Computed values

| Formula | Symmetry | Case | Method | Result | experimental value |
|---|---|---|---|---|---|
| GeO8Ti3 | C222 | - | HSE06 | magnetic moment 0.00 μB per atom | - |
| Ag2MgGaF7 | Imma | - | r2SCAN | magnetic moment 0.00 μB per atom | - |
| Fe13Ge2 | P-1 | (010) surface plane | RPBE | E_ads(H) from RPBE -0.50 eV; E_ads(N) from RPBE -0.65 eV; DFT-RPBE ΔΔE_ads(H − N) 0.147 eV | - |
| Ca3Pt4Al7 | C2/m | - | r2SCAN | bulk modulus B0 101 GPa | - |
| defect chalcopyrite Al2CdTe4 | - | - | HSE06 with spin-orbit coupling where it matters, averaged at 300 K, over all directions | ⟨mh*⟩ (HSE06) 0.67 m0 | - |
| LaPt2Zn4 | P4_2/mnm | (100) surface plane | r2SCAN | workfunction 2.71 eV | - |
| NaO3PbRb | C2/c | - | HSE06 | calculated lowest direct bandgap 2.66 eV | - |
| CdI2-type zirconium ditelluride | - | - | r2SCAN+D4 | formation energy per atom -1.06 eV per atom | formation enthalpy -294.1 kJ/mol (powder, 298.15 K, fluorine combustion calorimetry) |